Computed values

With GGA-PBEsol, we obtain for a two-dimensional structure of Re2S3Se a density of states within about 0.2 eV of the Fermi energy of 0.283 states/eV per atom.
With GGA-PBE, we obtain for CuVOTe [P4/nmm] a density of states within about 0.2 eV of the Fermi energy of 0.467 states/eV per atom, a spin polarization ratio near the Fermi energy of 73.25 % and a max. atomic spin moment ms of 1.816 Bohr magnetons.
With GGA-PBEsol, we obtain for Ta [Im-3m] a density of states within about 0.2 eV of the Fermi energy of 1.288 states/eV per atom and a Fermi velocity averaged over the Fermi surface of 6.183 10⁵ m/s.
With SCAN, we obtain for AgN4Sc2Ti [P-6m2, #187] ((0001)-plane biaxial strain: -1.5%, cell clamped out of plane) a density of states within about 0.2 eV of the Fermi energy of 0.142 states/eV per atom.
Calculations on GeIr2Mg [Fm-3m, #225] with GGA-PBEsol yield a density of states within about 0.2 eV of the Fermi energy of 0.339 states/eV per atom and a Fermi velocity averaged over the Fermi surface of 3.136 10⁵ m/s.
Calculations on LaPt2Si [R-3m, #166] with GGA-PBEsol yield a density of states within about 0.2 eV of the Fermi energy of 0.454 states/eV per atom and a Fermi velocity averaged over the Fermi surface of 6.182 10⁵ m/s.
Calculations on CdCuO4Pb2 [P4/mmm, #123] with r²SCAN yield a density of states within about 0.2 eV of the Fermi energy of 0.103 states/eV per atom.
Calculations on AuCd4CuLi2 [R3m, #160] (using the Li2AuAgCd4 cell parameters) with GGA-PBE yield a density of states within about 0.2 eV of the Fermi energy of 0.303 states/eV per atom.
With GGA-PBEsol, we obtain for hexagonal close-packed niobium a density of states within about 0.2 eV of the Fermi energy of 1.353 states/eV per atom and a Fermi velocity averaged over the Fermi surface of 4.925 10⁵ m/s.
With WC, we obtain for BHf2O [R-3m, #166] (using the Hf2CO cell parameters) a density of states within about 0.2 eV of the Fermi energy of 0.294 states/eV per atom and a Fermi velocity averaged over the Fermi surface of 6.727 10⁵ m/s.
With r²SCAN, we obtain for Cu3Se2 [Cmm2] (-2.4% biaxial strain in the (001) plane) a density of states within about 0.2 eV of the Fermi energy of 0.799 states/eV per atom, an energy difference ΔE with respect to the unstrained lattice of 4.651 meV atom⁻¹ and an average in-plane stress (σxx + σyy)/2 (tensile > 0) of -1.707 GPa.
With DFT-LDA, we obtain for CCrTaW [P-3m1, #164] (+2.4% strain applied along the [0001] axis) a density of states within about 0.2 eV of the Fermi energy of 0.866 states/eV per atom, an energy difference ΔE with respect to the unstrained lattice of 7.419 meV atom⁻¹ and a uniaxial normal stress (compression negative) of 7.890 GPa.
With GGA-PBE, we obtain for FeCu [I41/amd] a density of states within about 0.2 eV of the Fermi energy of 0.842 states/eV per atom, a Fermi velocity averaged over the Fermi surface of 3.241 10⁵ m/s, a spin polarization ratio near the Fermi energy of -53.69 %, a max. atomic spin moment ms of 2.411 Bohr magnetons, an orientationally averaged unscreened plasma frequency of 5.666 eV and a ħω_p,ab of 5.458 eV. In the lab, Fe0.5Cu0.5 (alloy, Fm-3m) shows an ordered moment of 2.35 μB (for Fe, low-temperature saturation magnetization).
With DFT-LDA, we obtain for VSnSe4 [P-3m1] (-1.2% biaxial strain in the (0001) plane) (remark: doubtful: the average over energy may be far from the value at the Fermi level itself, and can even change the other way) a density of states within about 0.2 eV of the Fermi energy of 0.451 states/eV per atom.
With DFT-LDA, we obtain for BaO3Ta [Pm-3m, #221] a density of states within about 0.2 eV of the Fermi energy of 0.225 states/eV per atom, a Hill-averaged shear modulus GH of 105.8 GPa, a Young's modulus E in the Hill approximation of 271.7 GPa, an elastic modulus C11 of 414.0 GPa, an elastic modulus C12 of 108.6 GPa and an elastic modulus C44 of 82.40 GPa.
With GGA-PBEsol, we obtain for MoW [Cmmm, #65] (remark: doubtful: the k-mesh, or the interpolation on it, may be too coarse) a density of states within about 0.2 eV of the Fermi energy of 0.558 states/eV per atom.
Calculations on SiSn [Cm, #8] with DFT-LDA yield a density of states within about 0.2 eV of the Fermi energy of 0.062 states/eV per atom.
With WC, we obtain for NiCo2Ge [Fm-3m] a density of states within about 0.2 eV of the Fermi energy of 1.300 states/eV per atom, a Fermi velocity averaged over the Fermi surface of 2.242 10⁵ m/s, a spin polarization ratio near the Fermi energy of -56.15 % and a max. atomic spin moment ms of 0.935 Bohr magnetons.
Calculations on B2FeNi [Amm2, #38] (+0.75% strain applied along the [100] axis) with GGA-PBE yield a density of states within about 0.2 eV of the Fermi energy of 0.396 states/eV per atom, a Fermi velocity averaged over the Fermi surface of 3.403 10⁵ m/s, a spin polarization ratio near the Fermi energy of 9.49 %, a max. atomic spin moment ms of 1.170 Bohr magnetons, an energy difference ΔE with respect to the unstrained lattice of 0.459 meV atom⁻¹ and a uniaxial normal stress (compression negative) of 2.252 GPa.
Calculations on CoFeMnNi [Pmm2, #25] (biaxial ε∥ = +1.6%, (001) plane) with DFT-LDA (remark: doubtful: the cells may be in different spin or electronic states, so their differences needn't come from the stated change) yield a density of states within about 0.2 eV of the Fermi energy of 1.393 states/eV per atom, a Fermi velocity averaged over the Fermi surface of 2.242 10⁵ m/s, a spin polarization ratio near the Fermi energy of -11.85 % and a max. atomic spin moment ms of 1.982 Bohr magnetons.
With SCAN, we obtain for Al2Rh [P4/mmm, #123] (using the Al2Cu cell parameters) a density of states within about 0.2 eV of the Fermi energy of 0.392 states/eV per atom and a Fermi velocity averaged over the Fermi surface of 7.884 10⁵ m/s.
Calculations on Ga4PbSn3 [I-42m, #121] with r²SCAN (remark: doubtful) yield a density of states within about 0.2 eV of the Fermi energy of 0.466 states/eV per atom.
With GGA-PBE, we obtain for Sc3GaC [Pm-3m] (remark: doubtful) a density of states within about 0.2 eV of the Fermi energy of 0.162 states/eV per atom.
With GGA-PBE, we obtain for FeNi6Pt [P4/mmm, #123] (uniaxial [110] strain of +3%, laterally clamped) a density of states within about 0.2 eV of the Fermi energy of 1.281 states/eV per atom, a spin polarization ratio near the Fermi energy of -67.91 %, a max. atomic spin moment ms of 2.911 Bohr magnetons, an energy difference ΔE with respect to the unstrained lattice of 10.54 meV atom⁻¹ and a uniaxial normal stress (compression negative) of 8.990 GPa.
With r2SCAN+SOC, we obtain for niobium disilicide (NbSi2) [Cmcm, #63] (using the ZrSi2 cell parameters) a density of states within about 0.2 eV of the Fermi energy of 0.421 states/eV per atom.
With PBE+D3(BJ), we obtain for NaSb [F-43m, #216] a density of states within about 0.2 eV of the Fermi energy of 1.797 states/eV per atom and a Fermi velocity averaged over the Fermi surface of 3.291 10⁵ m/s.
Calculations on Al3Pt2 [P-3m1, #164] (under 5 GPa pressure) with r²SCAN yield a density of states within about 0.2 eV of the Fermi energy of 0.160 states/eV per atom and a temperature of fusion (T_fus) of 1879 K. Measurements on Al3Pt2 (P-3m1) at ambient pressure find a melting point of 1527 °C.
With GGA-PBE, we obtain for diplatinum silicide (Pt2Si) [P-62m, #189] (+3% strain applied along the [1-100] axis) a density of states within about 0.2 eV of the Fermi energy of 0.196 states/eV per atom.
With DFT-LDA, we obtain for BrSbSn [P3m1, #156] (remark: doubtful) a density of states within about 0.2 eV of the Fermi energy of 0.331 states/eV per atom.
With PBE+D4, we obtain for bcc rubidium a density of states within about 0.2 eV of the Fermi energy of 0.888 states/eV per atom, a Fermi velocity averaged over the Fermi surface of 7.352 10⁵ m/s, a Hill-averaged shear modulus GH of 1.01 GPa, a Young's modulus E in the Hill approximation of 2.74 GPa, an elastic modulus C11 of 3.55 GPa and an elastic modulus C12 of 2.93 GPa. In the lab, Rb (Im-3m) shows a shear modulus of 0.912 GPa (bcc (A2)), a Young's modulus of 2.35 GPa (bcc), a C11 of 2.96 GPa (single crystal, 298 K) and a C12 of 2.45 GPa (single crystal, 298 K).
Calculations on MoN2Nb [P-3m1, #164] (under 10 GPa pressure) with DFT-LDA yield a density of states within about 0.2 eV of the Fermi energy of 0.389 states/eV per atom and a Fermi velocity averaged over the Fermi surface of 6.153 10⁵ m/s.
Calculations on B8MoW [C2/m, #12] with GGA-PBEsol yield a density of states within about 0.2 eV of the Fermi energy of 0.094 states/eV per atom.